{"formula": "orthorhombic NbCuNi6", "sg": "Cmmm, #65", "case": "8 GPa", "xc": "DFT (PBEsol)", "remark": "without LO-TO splitting", "highest optical phonon frequency at Γ [cm^-1]": 302}
{"formula": "cubic NbRhCu4", "sg": "F-43m, #216", "case": "6 GPa", "xc": "HSE06 hybrid DFT", "remark": "without LO-TO splitting", "highest optical phonon frequency at Γ [cm^-1]": 400}
{"formula": "hexagonal LaSF", "sg": "P6_3/mmc, #194", "xc": "r2SCAN meta-GGA", "remark": "without LO-TO splitting", "highest optical phonon frequency at Γ [cm^-1]": 330}
{"formula": "VCo3Ga4", "sg": "P4/mmm", "xc": "DFT (PBEsol)", "remark": "without LO-TO splitting", "highest optical phonon frequency at Γ [cm^-1]": 279}
{"formula": "monoclinic Sc4InAlN6", "sg": "C2/m, #12", "xc": "r2SCAN meta-GGA", "remark": "without LO-TO splitting", "highest optical phonon frequency at Γ [cm^-1]": 656}
{"formula": "SrZn2PtGe", "sg": "I4mm", "xc": "PET-OMat-S (machine-learned potential)", "remark": "without LO-TO splitting", "highest optical phonon frequency at Γ [cm^-1]": 209}
{"formula": "rhombohedral In2Al2As3Bi", "sg": "R3m, #160", "xc": "PET-MAD-S 1.6 (machine-learned potential)", "remark": "without LO-TO splitting", "highest optical phonon frequency at Γ [cm^-1]": 367}
{"formula": "tetragonal Ga2Al3As5", "sg": "I-4m2, #119", "xc": "PET-OMat-S+D3(BJ) (machine-learned potential)", "remark": "without LO-TO splitting", "highest optical phonon frequency at Γ [cm^-1]": 393}
{"formula": "rhombohedral Ta2Mn3Si", "sg": "R-3m, #166", "xc": "r2SCAN meta-GGA", "remark": "without LO-TO splitting", "highest optical phonon frequency at Γ [cm^-1]": 493}
{"formula": "tetragonal SrAgSCl", "sg": "P4/nmm, #129", "case": "ε = +2.4% along [001], all other strain components zero", "xc": "r2SCAN meta-GGA", "remark": "without LO-TO splitting", "highest optical phonon frequency at Γ [cm^-1]": 269}
{"formula": "cubic ScNbV4", "sg": "F-43m, #216", "xc": "DFT (PBEsol)", "remark": "without LO-TO splitting", "highest optical phonon frequency at Γ [cm^-1]": 282}
{"formula": "rhombohedral In3AlPAs3", "sg": "R3m, #160", "case": "ε = +3% along [1-100], all other strain components zero", "xc": "DFT (PBEsol)", "remark": "without LO-TO splitting", "highest optical phonon frequency at Γ [cm^-1]": 346}
{"formula": "La2RuCu3", "sg": "R-3m", "xc": "SevenNet-0 (machine-learned potential)", "remark": "without LO-TO splitting", "highest optical phonon frequency at Γ [cm^-1]": 168}
{"formula": "trigonal In3AlAs2Sb2", "sg": "P3m1, #156", "case": "+2% strain applied along the [0001] axis", "xc": "r2SCAN meta-GGA", "remark": "without LO-TO splitting", "highest optical phonon frequency at Γ [cm^-1]": 329}
{"formula": "tetragonal CaCo2SiPb", "sg": "I4mm, #107", "xc": "MACE-MPA-0 (machine-learned potential)", "remark": "without LO-TO splitting", "highest optical phonon frequency at Γ [cm^-1]": 357}
{"formula": "tetragonal La5Ag", "sg": "P4/mmm, #123", "case": "+3% (110) biaxial strain, out-of-plane dimension fixed", "xc": "PET-OMat-S (machine-learned potential)", "remark": "without LO-TO splitting", "highest optical phonon frequency at Γ [cm^-1]": 88}
{"formula": "monoclinic CuAlSe2", "sg": "Pm, #6", "case": "0.5 GPa", "xc": "DFT-LDA", "remark": "without LO-TO splitting", "highest optical phonon frequency at Γ [cm^-1]": 382}
{"formula": "ThOHI", "sg": "R-3m", "xc": "HSE06+D3(BJ)", "remark": "without LO-TO splitting", "highest optical phonon frequency at Γ [cm^-1]": 1294}
{"formula": "tetragonal CaTiPt2Al", "sg": "I-4m2, #119", "xc": "MACE-MPA-0 (machine-learned potential)", "remark": "without LO-TO splitting", "highest optical phonon frequency at Γ [cm^-1]": 296}
{"formula": "tetragonal MgCuAl", "sg": "I4mm, #107", "xc": "HSE06 hybrid DFT", "remark": "without LO-TO splitting", "highest optical phonon frequency at Γ [cm^-1]": 268}
{"formula": "tetragonal Sr2CaAl", "sg": "P4mm, #99", "xc": "r2SCAN meta-GGA", "remark": "without LO-TO splitting", "highest optical phonon frequency at Γ [cm^-1]": 196}
{"formula": "hexagonal ZrNi3Si2", "sg": "P6/mmm, #191", "xc": "HSE06 hybrid DFT", "remark": "doubtful; without LO-TO splitting", "highest optical phonon frequency at Γ [cm^-1]": 450}
{"formula": "SnSiGe2", "sg": "Pm", "case": "-1% uniaxial strain along [010]", "xc": "r2SCAN meta-GGA", "remark": "without LO-TO splitting", "highest optical phonon frequency at Γ [cm^-1]": 385}
{"formula": "pyrite-type PbO2", "sg": "Pa-3, #205", "experimental value": "PbO2 (P42/mnm): highest zone-centre phonon 653 cm⁻¹ (Raman)", "xc": "DFT (PBEsol)", "remark": "without LO-TO splitting", "highest optical phonon frequency at Γ [cm^-1]": 535}